Simulation summary

| Formula | Space group | System | expt. | Method | Remark | Result |
|---|---|---|---|---|---|---|
| layered LiNiO2 | R-3m | -1.6% biaxial strain in the (0001) plane | - | PET-OMat-S (machine-learned potential) | - | V/N 8 A^3/atom |
| wurtzite aluminium antimonide | - | under biaxial strain of +2.25% in the (0001) plane, other dimensions fixed | unstrained AlSb (F-43m): static permittivity = 11.21 (300 K, from infrared measurement) | LDA | doubtful | low-frequency dielectric constant 13 |
| SnTiPb2O6 | I4mm, tetragonal | +0.8% (001) biaxial strain | - | r2SCAN | - | a 5.722 Å; lattice parameter c 8.038 Å; calculated density 8.543 g cm⁻³; average nearest-neighbor distance 2.091 Å; shortest O–neighbor distance in the first coordination shell 1.884 Å; first-shell O bond distance (max.) 2.070 Å |
| delafossite CoPdO2 | R-3m, rhombohedral | under uniaxial strain of -1.5% in the [11-20] direction, other dimensions fixed | - | PW91 | - | mean carrier speed at the Fermi energy 4.756 10⁵ m/s |
| CdAlInO4 | R3m, rhombohedral | - | - | SevenNet-0 (machine-learned potential) | - | arithmetic mean of the Voigt and Reuss shear moduli 34.88 GPa; Young's modulus (Voigt–Reuss–Hill average) 96.93 GPa; second-order elastic constant C11 191.5 GPa; second-order elastic constant C12 110.0 GPa; second-order elastic constant C13 119.7 GPa; second-order elastic constant C33 246.4 GPa |
| V2BiLaO8 | I-4m2, tetragonal | - | - | PBE+U | - | V/N 15 A^3/atom |
| TiSiO4 (titanium orthosilicate) | P-421m, tetragonal | - | - | MACE-MPA-0 (machine-learned potential) | - | bulk modulus B 249 GPa |
| SnZrSe4 | - | sheet | - | PBE | - | density of states within about 0.2 eV of the Fermi energy 0.208 states/eV per atom |
| InMg2Sr | P4/mmm, tetragonal | - | - | PBEsol+D3 | - | calculated band gap 0.0 eV |
| MnMg4O5 | I4/mmm, tetragonal | -2% (001) biaxial strain | - | rigid-ion Morse (force field) | - | E_strained − E_unstrained 8.300 meV per atom; average of the two in-plane principal stresses (tension taken as positive) -7.109 GPa |
| ZrNCl (zirconium chloronitride) | - | sheet, isotropic in-plane strain of -1.2% | - | HSE06@PBE | - | EA 3.8 eV |
| AuSi2Sb2 | C2/c, monoclinic | - | - | r2SCAN | doubtful: it includes the strain energy of another functional's geometry | ΔH_f 0.2 eV atom⁻¹ |
| Al4Cu3Co | P3m1, trigonal | - | - | LAK | - | density of states within about 0.2 eV of the Fermi energy 0.350 states/eV per atom; spin polarization near E_F -15.22 %; largest atomic spin magnetic moment 1.738 μ_B |
| geikielite (magnesium metatitanate) | - | - | volume = 10.25 Å³/atom (diffraction) | PBEsol | - | V/N 10 A^3/atom |
| Mg8S7Se | P3m1, trigonal | ε_[0001] = +0.5%, uniaxial | - | PBEsol | - | V/N 23 A^3/atom |
| Pd3Ag3Sb2 | I-4m2, tetragonal | - | - | PBE | - | density of states within about 0.2 eV of the Fermi energy 0.485 states/eV per atom |
| Pb2ZnCuO6 | R3, rhombohedral | - | - | MACE-MPA-0 (machine-learned potential) | - | V/N 13 A^3/atom |
| Pt2Ti2GeSi | P-4m2, tetragonal | - | - | LDA | - | m_h* (harmonic average over directions) 0.705 m₀; arithmetic mean of the Voigt and Reuss shear moduli 71.11 GPa; Young's modulus (Voigt–Reuss–Hill average) 188.9 GPa; second-order elastic constant C11 292.3 GPa; second-order elastic constant C12 104.9 GPa |
| Ga2NAs | P-4m2 | +3.38% shear strain between [100] and [001] | - | PBEsol | without LO-TO splitting | highest optical phonon frequency at Γ 455 cm-1 |
| HfTiSi2 | P21/m | -1.6% uniaxial strain along [100] | - | PBE | - | V/N 16 A^3/atom |
| cubic barium difluoride | Fm-3m, cubic | - | shear modulus = 25.5 GPa (298 K, ultrasonic pulse superposition), Young's modulus = 65 GPa, C11 = 91.99 GPa (single crystal, 298 K), C12 = 41 GPa (frankdicksonite, single crystal, 298 K), C44 = 25.68 GPa (single crystal, 298 K) | PBE | - | arithmetic mean of the Voigt and Reuss shear moduli 23.78 GPa; Young's modulus (Voigt–Reuss–Hill average) 62.18 GPa; second-order elastic constant C11 86.69 GPa; second-order elastic constant C12 37.47 GPa; second-order elastic constant C44 23.24 GPa |
| merenskyite (palladium ditelluride) | - | P = 4 GPa | - | PET-MAD-S 1.6 (machine-learned potential) | - | min. optical phonon freq. at Γ (imag. as negative) 75.94 cm-1 |
| Nb2Ta2HfN5 | I4mm, tetragonal | - | - | MACE-MPA-0 (machine-learned potential) | - | ΔH_f -1.2 eV atom⁻¹ |
| Ag2InGaTe4 | Fmm2 | +2.4% uniaxial strain along [010] | - | PET-OMAD-S (machine-learned potential) | - | V/N 32 A^3/atom |
| LaLuO3 (lanthanum lutetium oxide) | P3m1, trigonal | - | - | PBE | - | min. optical phonon freq. at Γ (imag. as negative) 93.94 cm-1; direction-averaged optical dielectric constant 4.499; directionally averaged long-wavelength refractive index 2.121; extraordinary minus ordinary refractive index -0.043 |
| Zn3SiO5 | P4/nmm, tetragonal | - | - | LDA | - | electron effective mass m* 0.28 m₀ |
| InGa2PAs2 | P3m1 | - | - | LDA | - | a 4.011 Å; lattice parameter c 9.896 Å; calculated density 5.239 g cm⁻³; average nearest-neighbor distance 2.418 Å |
| 10H-carborundum | P3m1, trigonal | under uniaxial strain of -3.6% in the [0001] direction, other dimensions fixed | - | EDIP (force field) | - | E_strained − E_unstrained 19.41 meV per atom; uniaxial stress (+ tensile, − compressive) -16.86 GPa |
| In2GaBP4 | Pm, monoclinic | strained +1.5% in shear between [010] and [001] | - | PET-OMat-S+D3(BJ) (machine-learned potential) | - | E_strained − E_unstrained 0.429 meV per atom; tangential stress 0.463 GPa |
| AuAg2In3 | Amm2 | - | - | PBE+D3(BJ) | - | density of states within about 0.2 eV of the Fermi energy 0.297 states/eV per atom |
| ReMoS3Se | - | sheet, uniaxially strained by -0.75% along a shortest lattice vector | - | LDA | - | calculated band gap 0.0 eV |
| NbZrCN | P4mm, tetragonal | - | - | PW91 | - | calculated band gap 0.0 eV |